r2SCAN gives orthorhombic KFeO2 (Pna2_1, #33) an E_f of -1.80 eV per atom. Experiment gives KFeO2 (Pbca) a formation enthalpy of -691 kJ/mol (298 K, thermochemical tables).

r2SCAN predicts that orthorhombic LaOs2B2 (Fddd, #70) has a calculated density of 11.68 g/cm^3, a formation energy with respect to competing phases of -68 meV per atom, a cohesive energy (E_coh) of 7.03 eV per atom and a N(EF) of 0.31 per eV per atom.

PBEsol gives tetragonal SrTcRhSi2 (P4/nmm, #129) a calculated density of 6.46 g/cm^3 and a N(EF) of 0.68 per eV per atom.

HSE06 predicts that orthorhombic CsTlCl2 (Imma, #74) has a theoretical E_gap of 3.49 eV.

r2SCAN+rVV10 predicts that MgFeBr4 (R-3m) has an average volume per atom of 25.7 Å3/atom.

r2SCAN+rVV10 predicts that hexagonal Li7AsTe2 (P6_3/mmc, #194) has a calculated density of 3.16 g/cm^3 and a cohesive energy (E_coh) of 2.96 eV per atom.

PBE predicts that tetragonal La2HfN3F (P4/nmm, #129) has an average volume per atom of 16.4 Å3/atom.

PET-OMat, quasi-harmonic to first order, on a structure that the potential relaxed and DFT didn't gives rhombohedral Na13Ca2U2P3 (R-3m, #166) a mean linear thermal expansivity at room temperature calculated with a machine-learned force field (MLFF) of 39.9 ×10⁻⁶ K⁻¹, a thermodynamic Grüneisen parameter at room temperature computed with a machine-learned interatomic potential of 1.10, a thermal pressure coefficient at room temperature from a machine-learning potential of 1.27 MPa/K, an αa(300 K) from a machine-learned interatomic potential of 35.4 ×10⁻⁶ K⁻¹, a linear thermal expansion coefficient along the b axis at room temperature from a machine-learned potential of 35.4 ×10⁻⁶ K⁻¹ and a thermal expansion coefficient along the c axis at room temperature from a machine-learned potential of 48.9 ×10⁻⁶ K⁻¹.

r2SCAN+rVV10 gives Mg2CrAsSe (P4/nmm) a calculated density of 4.53 g/cm^3, a formation energy with respect to competing phases of 57 meV per atom and a cohesive energy (E_coh) of 3.48 eV per atom.

r2SCAN+U gives triclinic MgMnReTcO6 (P1, #1) a net magnetic moment μ of 0.50 μB/atom.

HSE06 predicts that rhombohedral Ra2LaBiO6 (R3, #146) has a theoretical E_gap of 3.07 eV.

HSE06+D3 gives monoclinic AgAuI4 (P2_1/c, #14) a theoretical minimum vertical gap between the valence and conduction bands of 0.70 eV and a calculated density of 7.10 g/cm^3.

r2SCAN gives NiCuSb2 (P-3m1) a calculated density of 8.31 g/cm^3, a formation energy with respect to competing phases of 14 meV per atom, a cohesive energy (E_coh) of 3.54 eV per atom and a N(EF) of 0.35 per eV per atom.

r2SCAN+U gives monoclinic Ni2FeO4 (C2/m, #12) an E_f of -1.24 eV per atom.

r2SCAN predicts that monoclinic Th2Co2Al (C2/c, #15) has a calculated density of 10.40 g/cm^3, a formation energy with respect to competing phases of 59 meV per atom, a cohesive energy (E_coh) of 5.25 eV per atom and a N(EF) of 0.83 per eV per atom.

r2SCAN gives tetragonal GdPt2Si2 (I4/mmm, #139) a calculated density of 11.60 g/cm^3, a formation energy with respect to competing phases of 76 meV per atom, a cohesive energy (E_coh) of 6.02 eV per atom and a N(EF) of 0.55 per eV per atom.